A neutral vacant C site (site 1 of 3) in a sheet of copper(II) tetracyanidoborate (19 atoms per supercell) was studied in r²SCAN+D4, where its total spin moment m_s of the cell equals 3 μB and its highest spin moment of any atom equals 1.183 μB. Within DFT (PBEsol), the Nb2CrMn (110) surface (Fm-3m) (4.3 Å thick film) is found to have a workfunction of 4.48 eV. Zr6GeSb2 (P-62m) was studied in r2SCAN meta-GGA, where its lattice parameter a equals 7.588 Å, its unit cell dimension c equals 3.956 Å, its D_calc equals 7.269 g/cc, its mean nearest-neighbour distance equals 2.865 Å and its separation of the closest pair of atoms equals 2.713 Å. ordered MnAs0.5Sb0.5 (P-6m2) was studied in PBEsol+DMFT, where its largest local d moment surviving at long times in the paramagnet equals 3.362 μB and its largest instantaneous d-shell magnetic moment equals 3.546 μB. the Au2Zn2In (100) surface (P4/mbm) (3.9 Å thick film) was studied in HISS+SOC (remark: doubtful: it includes the strain energy of another functional's geometry), where its surface energy equals 0.92 J m⁻². Within M08-SO, KCdCO3F (P-6c2) is found to have a computed widest band gap in the vicinity of the Fermi level of 7.778 eV and a computed highest occupied to lowest unoccupied eigenvalue gap of 7.778 eV. When KCdCO3F (P-6m2) is measured, the optical gap is 5.46 eV (powder, UV-vis diffuse reflectance). Within r2SCAN meta-GGA, a neutral Zr-on-As antisite (6-fold site) in ZrTiAs2 (R3m) (28-atom cell) is found to have a mean radial shift ⟨Δr⟩ of the defect's first neighbours (negative if inward) of 0.148 Å and a max. displacement of host atoms of 0.288 Å. Within DFT-LDA, TiPd2Zn3 (P4mm) is found to have a density of states N(E) averaged over approximately E_F ± 0.2 eV of 0.733 states/eV per atom and a highest spin moment of any atom of 0.001 μB. Ge substituting for P in AuPSe4 (P-1) (1 in 6) was studied in r²SCAN+rVV10+SOC (remark: doubtful: it includes the strain energy of another functional's geometry), where its energy of substitution equals 0.30 eV. A substitutional Hg impurity at the Au site in Hf4Pt3Au (Pm) (1 out of 4) was studied in DFT-LDA, where its density of states N(E) averaged over approximately E_F ± 0.4 eV equals 0.671 states/eV per atom. The (010) surface of CsCuAs (C2/m) (6.2 Å film) was studied in DFT (PBEsol), where its conduction band minimum below the vacuum level equals 3.14 eV. Within HSE06 hybrid DFT, the Ir3B2 (010) surface (Fdd2) (12.0 Å thick film) is found to have a computed bandgap energy of 0.00 eV. Within BEEF-vdW, the (110) surface of Cs4CrTe4 (I-42m) (5.3 Å film) (remark: doubtful: it includes the strain energy of another functional's geometry) is found to have a surface energy of 0.24 J m⁻². A substitutional Fe impurity at the Pd site in Pt5Pd (P4/mmm) (1 out of 4) was studied in r2SCAN meta-GGA, where its degree of spin polarisation around E_F equals -5.08 % and its highest spin moment of any atom equals 3.604 μB. ordered Ba0.5Ca1.5Ge (Pmc2_1) was studied in DFT (PBEsol), where its computed E_g^dir equals 0.168 eV. Nb3VMo2Si4 (Amm2) was studied in r2SCAN meta-GGA, where its mean nearest-neighbour (NN) distance of vanadium for a coordination number of 6 equals 2.537 Å. Within DFT (PBEsol), a neutral Fe vacancy in Zr2FeSi2 (C2/m) (30-atom cell) is found to have a density of states N(E) averaged over approximately E_F ± 0.4 eV of 0.648 states/eV per atom. Within MS-B86bl, a neutral vacant Sc site in YScO2 (R-3m) (28 atoms per supercell) (remark: doubtful: the moment doesn't fit the electron count, so bands are partly filled on this k-mesh) is found to have a total spin moment m_s of the cell of 0.556 μB and a highest spin moment of any atom of 0.037 μB. Within EV93, SnGeSi4 (I-4m2) is found to have a computed widest band gap in the vicinity of the Fermi level of 0.571 eV and a computed highest occupied to lowest unoccupied eigenvalue gap of 0.571 eV. Within optPBE-vdW, Au (R-3m) is found to have a volume per atom of 18.3 Å³/atom. As measured, Au (Fm-3m) has a volume of 16.96 Å³/atom (diffraction). Within vdW-DF, the Au3InSb2 (110) surface (I4/mmm) (11.2 Å thick film) is found to have a density of states N(E) averaged over approximately E_F ± 0.2 eV of 0.479 states/eV per atom. the NaAg2Cl3 (100) surface (I4/mmm) (5.8 Å thick film) was studied in HSE06 hybrid DFT, where its surface energy equals 0.31 J m⁻². Within optPBE-vdW, V substituting for Zn in rock-salt ZnO (Fm-3m) (3.7% V) (remark: doubtful: the moment doesn't fit the electron count, so bands are partly filled on this k-mesh) is found to have a total spin moment m_s of the cell of 2.335 μB and a highest spin moment of any atom of 2.131 μB. the PdFeTe2 (10-10) surface (P-3m1) (10.3 Å thick film) was studied in r2SCAN meta-GGA, where its workfunction equals 4.94 eV. A substitutional Mn impurity at the Mg site in MgMoN2 (P6_3/mmc) (x_Mn = 12.5%) was studied in HSE06 hybrid DFT, where its lattice parameter a equals 2.895 Å, its unit cell dimension c equals 10.53 Å, its average distance from the dopant site to its 6 nearest neighbors equals 2.179 Å and its change in cell volume per atom equals 0.647 %. YSiO (R-3m) was studied in r2SCAN meta-GGA, where its lattice parameter a equals 3.782 Å and its unit cell dimension c equals 25.01 Å. A neutral vacant Nb site (next to 12 Co and 4 Nb) in ordered Ta0.25Nb0.75Co2 (P3m1) (vs. pure elements, 36 atoms/cell) was studied in PET-OMat-S (machine-learned potential), where its E_form equals 1.97 eV. A neutral B interstitial in Ca3YAl8 (P3m1) (36 atoms per supercell) was studied in optB88-vdW, where its density of states N(E) averaged over approximately E_F ± 0.4 eV equals 0.479 states/eV per atom. The (110) surface of Sr2AuSb (Fm-3m) (5.5 Å film) was studied in HISS+SOC, where its computed E_g^dir equals 1.085 eV. Within r²SCAN+rVV10, the PdNiF6 (10-10) surface (R-3) (5.7 Å thick film) is found to have a highest spin moment of any atom of 1.794 μB. The (11-20) surface of B5PAs3Sb (R3m) (3.4 Å film) was studied in MS-PBEl (remark: doubtful: it includes the strain energy of another functional's geometry), where its surface energy equals 0.93 J m⁻². Within r2SCAN meta-GGA, stishovite (silicon(IV) oxide) (P4_2/mnm) is found to have a lattice parameter a of 4.185 Å and a unit cell dimension c of 2.669 Å. Experimentally, it has a = 4.181, c = 2.666 Å (diffraction).